DFT results

compound  space group  system  method  remark  result  lab value
ordered Hf$_{0.75}$Zr$_{0.25}$O$_2$  P1  -  DFT-r2SCAN  -  κ$_L$ along a at 300 K (BTE, r2SCAN) 8.71 W/m-K; lattice contribution to the thermal conductivity along b at 300 K (Boltzmann transport, r2SCAN meta-GGA) 10.12 W/m-K; phonon thermal conductivity along the c axis at 300 K from r2SCAN Boltzmann transport calculations 9.27 W/m-K; Λ at κ$_{cum}$/κ$_L$ = 0.5 (r2SCAN phonon BTE, 300 K) 52.5 nm; average lattice thermal conductivity κ$_L$ at 300 K without isotope scattering (Boltzmann transport equation, r2SCAN) 9.40 W/m-K; four-phonon contribution to the total scattering rate of heat-carrying phonons at 300 K (BTE, r2SCAN) 3.0 %  -
CdCN$_2$ (cadmium carbodiimide)  R-3m  gap: own, wavelength: 589, thickness: 500  r²SCAN+rVV10 with independent particles and r²SCAN+rVV10's gap, at 589 nm  -  refractive index at 589 nm (for photon energies below the direct gap) 2.20; birefringence at 589 nm (if below the direct band gap) 0.860  -
FeTi$_2$O$_5$ (ferrous dititanate)  Cmcm  -  Boltzmann equation in r²SCAN  without scattering by spins  ratio of the largest to the smallest principal lattice thermal conductivity at 300 K calculated with r2SCAN 1.22; minimum over directions of the r2SCAN lattice thermal conductivity (LTC) at 300 K 6.10 W/m-K; average lattice thermal conductivity at 300 K from the Boltzmann transport equation with r2SCAN 6.83 W/m-K  -
CsAsF$_4$ (cesium tetrafluoroarsenite)  P2$_1$  -  PBE0  without LO-TO splitting  highest optical phonon frequency at Γ 664 cm⁻¹  -
ScV2O6  Cm  -  r²SCAN+U  -  Debye sound velocity 3.19 km/s; maximum sound velocity over all directions 7.57 km/s; minimum sound velocity over all directions 1.76 km/s; Z$_{ac}$ (polycrystalline) 17.4 MRayl; Cahill minimum thermal conductivity κ$_{min}$ at 300 K 1.00 W/m-K  -
Re$_4$As$_5$S$_4$  F-43m  -  DFT-r2SCAN  -  ω$_p$,mid/ω$_p$,max (principal values) 1; total solar absorptance of a smooth, flat surface 59 %; daylight transmittance at a film thickness of 10 nm 28 %; plasmonic figure of merit −ε′/ε″ at 633 nm 0.00; reflectivity at 633 nm 41 %; polarization contrast in reflectance at 633 nm 0 points  -
wurtz-kesterite SnZnLi$_2$S$_4$  -  -  DFT-HSE06  -  calculated band gap 3.4 eV  band gap = 2.87 eV (powder, diffuse reflectance)
D019 InTi$_3$  -  -  DFT-PBEsol  -  calculated band gap 0.0 eV  -